First-principles data

formula; symmetry; case; theory; remark; result; experimental value
Rh5PtNi4; P3m1, no. 156; -; GGA-PBEsol; -; total magnetic moment per atom 0.4 μB/atom; -
TaMo6Cr; Cmmm, no. 65; -; HSE; -; E_form 0.1 eV/atom; -
YBiS; P4/nmm; -; GGA-PBEsol; -; E_form -1.3 eV/atom; -
Zr4N2O5; I4cm; -; HSE; -; computed band gap 3.6 eV; -
Re3PtS4Te4; R3m; -; HSE; doubtful: it includes the strain energy of another functional's geometry; E_form -0.4 eV/atom; -
FrRbK2Cl4; P2/m, no. 10; -; r²SCAN; doubtful; directional harmonic mean hole mass ⟨1/m_h*⟩⁻¹ 1.804 m₀; -
anatase TiO2; I41/amd; +2% biaxial strain in the (001) plane; GGA-PBEsol; -; volume 11 Å^3/atom; unstrained TiO2 (I41/amd): volume 11.17 Å³/atom (diffraction)
Pt10CuNi; P2/m, no. 10; -; r²SCAN; -; volume 15 Å^3/atom; -
Ta7V; R-3m, no. 166; -; SevenNet-l3i5 (machine-learned potential); without LO-TO splitting; top zone-centre optical mode 164 cm⁻¹; -
Y3CoGaS7; P6_3, no. 173; -; SevenNet-0 (machine-learned potential); -; "VRH shear modulus G 24.81 GPa; modulus of elasticity (Hill average) 65.16 GPa; second-order elastic constant C11 84.67 GPa; second-order elastic constant C12 39.21 GPa; second-order elastic constant C13 43.19 GPa; second-order elastic constant C33 106.5 GPa"; -
PtAu5; P-62m, no. 189; -2% strain applied along the [1-100] axis; GGA-PBEsol; -; volume 17 Å^3/atom; -
D1a MoNi4; -; -; LAK; -; average DOS within approximately ±0.2 eV of the Fermi level 0.966 states/eV per atom; -